r2SCAN meta-GGA predicts that K2Mo9Se9 (space group P63/m) has a volume per atom of 25 Å^3/atom. r2SCAN meta-GGA gives SnGe4O9 (space group C2) a volume per atom of 13 Å^3/atom. rev-vdW-DF2 gives NaTbSe2 (space group I41/amd) a volume per atom of 25 Å^3/atom. r2SCAN meta-GGA gives Au3Zn (space group Cmce) a volume per atom of 17 Å^3/atom. In experiments on it, the volume is 16.26 Å³/atom (diffraction). r2SCAN+rVV10 predicts that YZr2N3 (space group P-3m1) has a volume per atom of 13 Å^3/atom. r2SCAN+rVV10 predicts that K3Au3Sb2 (space group R-3m) has a volume per atom of 29 Å^3/atom. Experimentally, K3Au3Sb2 (R-3m) has a volume of 29.83 Å³/atom (diffraction). HSE06 hybrid DFT predicts that RaCu2GeS4 (space group P3121) has a volume per atom of 23 Å^3/atom. r2SCAN+rVV10 predicts that TlBi2 (space group P6/mmm) has a volume per atom of 31 Å^3/atom. r2SCAN meta-GGA predicts that CaY2BeO5 (space group P21/c) has a volume per atom of 11 Å^3/atom. r2SCAN+rVV10 gives Cu2HgO4 (space group P-1) a volume per atom of 13 Å^3/atom. r2SCAN meta-GGA gives Na3Mg4InSi8O22F2 (space group P1) a volume per atom of 11 Å^3/atom. r2SCAN+rVV10 predicts that K3NaSn3Se8 (space group P4/nbm) has a volume per atom of 30 Å^3/atom. r2SCAN meta-GGA gives NdTh2Pd2Si4 (space group C2/m) a volume per atom of 21 Å^3/atom. r2SCAN+rVV10 gives Cu2HgSiTe3S (space group Cm) a volume per atom of 25 Å^3/atom. r2SCAN meta-GGA predicts that DyPdCu4 (space group F-43m) has a volume per atom of 14 Å^3/atom. r2SCAN meta-GGA gives ZnPSeS2 (space group C2/m) a volume per atom of 22 Å^3/atom. r2SCAN meta-GGA gives Pd7Au4Hg (space group P-1) a volume per atom of 16 Å^3/atom. r2SCAN+rVV10 gives ZrCuSiAs-type LaZnAsO (space group P4/nmm) a volume per atom of 19 Å^3/atom. HSE06+D3 predicts that CaPb23O24 (space group Amm2) has a volume per atom of 19 Å^3/atom. HSE06 hybrid DFT predicts that Sr3Ga4O9 (space group P-1) has a volume per atom of 15 Å^3/atom. HSE06 hybrid DFT gives NaAlTe2 (space group I-42d) a volume per atom of 34 Å^3/atom. r2SCAN meta-GGA predicts that Sr2AgO2Cl (space group R-3m) has a volume per atom of 22 Å^3/atom. r2SCAN meta-GGA predicts that Ta2Co21B6 (space group Fm-3m) has a volume per atom of 10 Å^3/atom. r2SCAN+U predicts that BaNd2CoO5 (space group Immm) has a volume per atom of 15 Å^3/atom. In experiments on it, the volume is 14.87 Å³/atom (diffraction). HSE06 hybrid DFT gives Mg2In2S5 (space group P-3m1) a volume per atom of 24 Å^3/atom. r2SCAN meta-GGA gives Nb2Al3 (space group I4/mmm) a volume per atom of 17 Å^3/atom. r2SCAN+rVV10 predicts that ZnSiBiSb (space group R3m) has a volume per atom of 29 Å^3/atom. HSE06 hybrid DFT gives CeTi2O5 (space group Pmmn) a volume per atom of 14 Å^3/atom. r2SCAN+rVV10 predicts that Cs3ZnBr5 (space group I4/mcm) has a volume per atom of 38 Å^3/atom. r2SCAN meta-GGA gives UIrSn (space group P-62m) a volume per atom of 21 Å^3/atom. r2SCAN meta-GGA gives NiP (space group Cmc21) a volume per atom of 12 Å^3/atom. When NiP (Pbca) is measured, the volume is 12.72 Å³/atom (diffraction). r2SCAN meta-GGA predicts that Mn3WO6 (space group R-3) has a volume per atom of 12 Å^3/atom. Experiment gives it a volume of 11.96 Å³/atom (diffraction).